double perovskite Ca2CrSbO6: calculated and measured properties

Net moment: calculated: r2SCAN+U 0.3 μB/atom; r2SCAN+U+rVV10 0.3 μB/atom; DFT (r2SCAN) 0.3 μB/atom; hybrid DFT (HSE06) 0.3 μB/atom; DFT-PBE 0.3 μB/atom; WC 0.3 μB/atom; DFT-PBEsol 0.3 μB/atom; HSE12s 0.3 μB/atom | experiment: 0.236 μB (saturation moment per atom, powder, 5 K, magnetometry); 0.235 μB (saturation moment per atom, polycrystal, 2 K, magnetization)